First-principles data

compound & symmetry & method & average volume per atom [Å^3/atom] & measured \\
\hline
Bi2Ge4O11 & P4_2/m & r2SCAN & 18.0 & - \\
Ca2GeO4 & Pbam & HSE06 & 11.8 & Ca2GeO4 (Pnma): volume 14.46 Å³/atom (295 K, diffraction) \\
Ge4Se7F2 & C2 & r2SCAN+rVV10 & 25.3 & - \\
LiPrSi2O6 & C2/c & r2SCAN & 11.6 & - \\
Fe8Ga & R-3 & r2SCAN & 11.9 & - \\
KZnScSeS2 & Cmc2_1 & r2SCAN & 23.4 & - \\
Nb2MoAu2 & I4/mmm & optB86b-vdW & 17.1 & - \\
monoclinic Ga2S3 & Cc & r2SCAN+rVV10 & 21.4 & volume 21.34 Å³/atom (294 K, diffraction) \\
WTeSe & Pnnm & r2SCAN & 24.5 & - \\
CuTaN2 & I-42d & HSE06+D3 & 12.3 & CuTaN2 (R-3m): volume 12.38 Å³/atom (293 K, diffraction) \\
Ca7La16ZnSn8O48 & P-1 & HSE06 & 14.2 & - \\
GdIn7Se19S & P2_1 & r2SCAN & 30.5 & - \\